Simulation summary

Formula & Space group & System & Method & Remark & Result & measured \\
\hline
InAlN2 & R3m & at 1.5 GPa & GGA-PBEsol & doubtful & ε_s 11 & - \\
Si4Ti3Zr & Pm, no. 6 & +1% biaxial strain parallel to (001), zero out-of-plane strain & r²SCAN & - & DOS within ~0.2 eV of E_F 0.285 states/eV per atom; strain energy 3.139 meV per atom; average in-plane normal stress (+ tensile, − compressive) 3.531 GPa & - \\
CaNiO6Si2 clinopyroxene & - & +2% axial strain in the [001] direction & rigid-ion Morse (force field) & - & cell volume per atom 11 A^3/atom & unstrained CaNiO6Si2 (C2/c): volume 10.89 Å³/atom (diffraction) \\
K3NaS2O8 & P-3m1 & at 10 GPa & PET-MAD-S 1.6 (machine-learned potential) & - & cell volume per atom 12 A^3/atom & K3NaS2O8 (P-3m1) at ambient pressure: volume 14.59 Å³/atom (diffraction) \\
niobium tetrabromide (NbBr4) & C2/m, no. 12 & - & r2SCAN+D3(BJ) & - & calculated band gap 1.1 eV & - \\
VSnS4 & P3m1 & - & LDA & - & magnetic moment per atom 0.2 Bohr magnetons per atom & - \\
O6PbSr2Ti & I4/m, no. 87 & - & LDA & doubtful & reciprocal of the direction-averaged inverse hole effective mass 2.361 m0 & - \\
manganese sulfide (MnS) & R-3m, no. 166 & -2.25% biaxial strain parallel to (0001), zero out-of-plane strain & PET-OMat-S (machine-learned potential) & - & max. Γ phonon freq. (computed cell) 287.1 cm^-1 & - \\
PbS2Se2Sn3 & - & two-dimensional crystal, biaxially strained in plane by -0.75% & GGA-PBEsol & - & average nearest-neighbor distance 2.660 Å; separation of the outermost nuclei along the surface normal 2.877 Å; shortest Pb–neighbor distance in the first coordination shell 2.680 Å; maximum first-shell bond length around lead 3.018 Å & - \\
AlInO3 & R3m, no. 160 & at the lattice parameters of GaAlO3 & LDA & - & CBM effective mass 0.18 m0 & - \\
HfN3Nb2 & P-3m1, no. 164 & - & MACE-MPA-0 (machine-learned potential) & - & formation energy per atom -1.3 eV/atom & - \\
SSeW & R3m, no. 160 & - & PBE0@PBE & - & calculated band gap 1.9 eV & SSeW (R3m): optical gap 1.84 eV (film, 1 layer, photoluminescence band centre) \\
BaCaCr2O6 & P4/mmm, no. 123 & -2% (001) biaxial strain & GGA-PBEsol & not the ground state & ε_zz (z normal to the (001) plane) 2.670 % & - \\
zinc-blende germanium carbide & - & - & GW (G₀W₀@PBE) & - & calculated E_g^dir 3.885 eV & - \\
AuBi8Pd & C222, no. 21 & - & GGA-PBEsol & - & cell volume per atom 28 A^3/atom & - \\
calcite-type strontium carbonate & - & uniaxial strain ∥ [1-100]: +3%, transverse dimensions constant & SCAN & - & calculated band gap 5.1 eV & - \\
CHfNTi & P4/mmm, no. 123 & at the lattice parameters of HfZrCN & GGA-PBEsol & - & basal-plane ρλ 11.58 10⁻¹⁶ Ω m²; c-axis resistivity–mean free path product 10.09 10⁻¹⁶ Ω m² & - \\
Li13Sn5 & P-3m1, no. 164 & - & GGA-PBE & doubtful: it includes the strain energy of another functional's geometry & formation energy per atom -0.4 eV/atom & - \\
C2CrHf3N2 & P4mm, no. 99 & -0.5% (001) biaxial strain & GGA-PBE & - & ε_zz (z normal to the (001) plane) 0.190 % & - \\
indium phosphide (InP) & - & - & HSE06@PBE & - & calculated E_g^dir 1.068 eV & band gap 1.35 eV (sphalerite, at Γ) \\
antifluorite K2O & Fm-3m & -0.8% uniaxial strain along [111] & PBE0@PBE & - & calculated band gap 4.1 eV & - \\
MgO3Zn2 & P3m1, no. 156 & +0.75% (0001) biaxial strain & GGA-PBE & - & unit-cell parameter a 3.318 Å; c 15.63 Å; theoretical density 4.525 g/cm3; average nearest-neighbor distance 2.004 Å; shortest Zn–neighbor distance in the first coordination shell 2.008 Å; maximum first-shell bond length around zinc 2.025 Å & - \\
N2TiZr & P4/mmm, no. 123 & +1.5% axial strain in the [001] direction & r²SCAN & - & DOS within ~0.2 eV of E_F 0.422 states/eV per atom; Fermi-surface average of v_F 7.254 10⁵ m/s; strain energy 3.675 meV per atom; tension-positive uniaxial stress 7.155 GPa & - \\
niobium (Nb) & - & - & GGA-PBEsol & - & unit-cell parameter a 3.271 Å; theoretical density 8.820 g/cm3; average nearest-neighbor distance 2.832 Å; shortest Nb–neighbor distance in the first coordination shell 2.832 Å; maximum first-shell bond length around niobium 2.832 Å & a = 3.3 Å (293 K, X-ray diffraction), density 8.578 g/cm³ (single crystal, 300 K) \\
MgMnGa2As2 & Pnma & - & GGA-PBE & - & formation energy per atom -0.1 eV/atom & - \\
MgZnO2 & Pm & - & GLLB-SC & - & reciprocal of the direction-averaged inverse hole effective mass 1.229 m0 & - \\
hcp Zn & P63/mmc & +1% uniaxial strain along [0001] & PBE+D3(BJ) & doubtful & strain energy 0.247 meV per atom & - \\
CuGaHfO6Ti & R3, no. 146 & - & GGA-PBE & - & formation energy per atom -2.4 eV/atom & - \\
CuYOS & R3m & - & GGA-PBEsol & doubtful & reciprocal of the direction-averaged inverse hole effective mass 0.346 m0 & - \\
Ga3InO6 & Cm, no. 8 & +1.2% (100) biaxial strain & vdW-DF-C09 & - & calculated band gap 1.2 eV & In0.5Ga1.5O3 (alloy, monoclinic beta-Ga2O3 type (dominant), C2/m): band gap 4.55 eV (film) \\
trigonal GST & - & - & r2SCAN+rVV10 & doubtful: it includes the strain energy of another functional's geometry & formation energy per atom -0.1 eV/atom & formation enthalpy -96.16 kJ/mol (layered tetradymite-like, 298 K, silver-saturated, extrapolated from 455-505 K, EMF of galvanic cells) \\
C4Nb2TaTi & P2/m, no. 10 & - & PET-MAD-S 1.6 (machine-learned potential) & - & Voigt–Reuss–Hill shear modulus 165.0 GPa; Young's modulus E in the Hill approximation 401.7 GPa; Hill-averaged Poisson ratio 0.217; v_L (polycrystal) 7.218 km/s; polycrystalline shear wave velocity 4.338 km/s; Debye temperature (elastic) 643.2 K & - \\